Calculated properties

Calculations on SSn (Pnma, orthorhombic) (-0.8% biaxial strain in the (010) plane) with HSE06 (remark: doubtful: the k-points may have missed a band edge, or a crossing of bands) yield a calculated minimum direct energy gap of 1.332 eV. When unstrained SSn (alpha-SSn, orthorhombic Pnma) is measured, the smallest direct gap is 1.3 eV (single crystal, 300 K, spectroscopic ellipsometry).